Computed values

crystal  symmetry  case  method  remark  computed minimum direct band gap [eV]  experiment
tin silicide SnSi3  P-3m1, trigonal  at 1.5 gigapascals  mBJ  -  0.618  -
trirutile MgBi2O6  -  -  AM05  doubtful: the k-points may have missed a band edge, or a crossing of bands  0.476  band gap 1.66 eV (trirutile, powder, UV-Vis diffuse reflectance)
AgSrCO3F  P-6m2, hexagonal  in the unit cell of KSrCO3F  GGA-PBEsol  -  1.524  -
ScAgS2  P-421m  on the lattice of ScAgSe2  HSE  -  1.811  -